First-principles data

Within DFT (PBE), ScGaN2 in P3m1 (-1% biaxial strain in the (11-20) plane) is found to have a cell length a of 3.374 Å, a cell parameter along the c axis of 5.260 Å, a D_calc of 4.528 g/cm3, an avg. NN distance r_NN of 1.997 Å, a distance from nitrogen to the closest atom in its first coordination shell of 1.959 Å and a distance from nitrogen to the furthest atom in its first coordination sphere of 2.145 Å.
tetragonal Cs2Mn6O7 in P42/mnm, #136 was studied in PBE+U, where its formation energy per atom equals -1.82 eV per atom.
trigonal ordered CdSe0.5Te0.5 in P3m1, #156 (+3% (0001) biaxial strain, out-of-plane dimension fixed) was studied in PBE+D2, where its calculated band-gap energy equals 0.17 eV.
PbGe in F-43m (on the lattice of SnGe) was studied in DFT (PBE), where its density of states within about 0.2 eV of the Fermi energy equals 0.124 states/eV per atom.
Within MACE-MPA-0 (machine-learned potential), tetragonal RuCoSi4 in P4/mmm, #123 (P = 4 GPa) is found to have a cell volume per atom of 13.6 Å^3/atom.
Within DFT (PBE), hexagonal La2O3 in P-3m1 (+2% biaxial strain in the (0001) plane) is found to have a cell volume per atom of 16.9 Å^3/atom. Experiment gives unstrained La2O3 (Ia-3) a volume of 18.62 Å³/atom (diffraction).
Within DFT (r2SCAN), cubic Zr3Al in Pm-3n, #223 (using the Nb3Al cell parameters) is found to have a bulk modulus B of 196 GPa.
Within DFT (LDA), orthorhombic Ga2BAs3 in Imm2, #44 (-3% (010) biaxial strain, out-of-plane dimension fixed) is found to have a calculated minimum direct energy gap of 0.684 eV.
PbNdV2O5 in P4/mmm was studied in DFT (PBEsol), where its maximum local spin moment equals 2.953 μ_B.
monoclinic ordered Sn0.2Ge0.8Te in Cm, #8 ((001) plane strained biaxially by +2.4%) was studied in DFT (PBE), where its calculated minimum direct energy gap equals 0.533 eV.
Within WC, Cd6S5Se in P3m1 (remark: doubtful: it includes the strain energy of another functional's geometry) is found to have a formation energy per atom of -0.62 eV per atom.
Within rigid-ion Morse (force field), rhombohedral ordered Mg0.625Zn0.375O in R3m, #160 ((0001) plane strained biaxially by -1%) is found to have a strain energy of 2.309 meV/atom and an average in-plane stress (σ_xx + σ_yy)/2 (tensile > 0) of -3.988 GPa.
Within PBE+D3(BJ), rhombohedral ordered Cd0.5Zn0.5O in R3m, #160 ((0001) plane strained biaxially by +2%) is found to have a cell volume per atom of 14.4 Å^3/atom.
Ti4Si3Ge in P2/m (+1.2% biaxial strain in the (001) plane) was studied in revPBE, where its density of states within about 0.2 eV of the Fermi energy equals 0.565 states/eV per atom, its strain energy equals 2.182 meV/atom and its average in-plane stress (σ_xx + σ_yy)/2 (tensile > 0) equals 1.721 GPa.
HfTi3Si8 in C222 was studied in vdW-DF-cx, where its calculated band-gap energy equals 0.00 eV.
Within CHGNet 0.3.0 (machine-learned potential), rhombohedral sodium ferrite (NaFeO2) in R-3m, #166 (ε_[0001] = -0.8%, uniaxial) is found to have a strain energy of 0.254 meV/atom and a tension-positive uniaxial stress of -0.915 GPa.